DFT results

Y6WO12 [#148], uniaxial strain ε = +2% along [0001]; DFT-PBEsol; cell volume per atom 13.4 Å^3/atom [experiment: unstrained Y6WO12 (R-3): volume 13.45 Å³/atom (diffraction)]
Sn2PtS6 [#164]; MACE-MPA-0 (machine-learned potential) (remark: doubtful: it includes the strain energy of another functional's geometry); formation enthalpy -0.37 eV/atom
TiTa4Co5 [#123]; DFT-r2SCAN; N(E) within ~0.2 eV of EF 0.912 states/eV per atom
Zr4Pd7Ge6 [Im-3m]; MACE-MPA-0 (machine-learned potential); cell volume per atom 16.9 Å^3/atom
guanajuatite (Bi2Se3), +0.75% shear deformation between [010] and [001]; GFN1-xTB (tight binding) (remark: doubtful: it relaxed to a cell whose proportions differ from the given one's by over 8%); energy relative to the unstrained structure 0.195 meV atom⁻¹; τ_shear 0.331 GPa
CrBiTe2 [#166], external pressure of 4.5 GPa; PET-OMat-S (machine-learned potential); cell volume per atom 27.1 Å^3/atom
CI3F3Si [#12]; HSE06+D3; electron band mass 1.11 m0
C10H24N2NiO6 [#5]; HISS; calculated bandgap 6.37 eV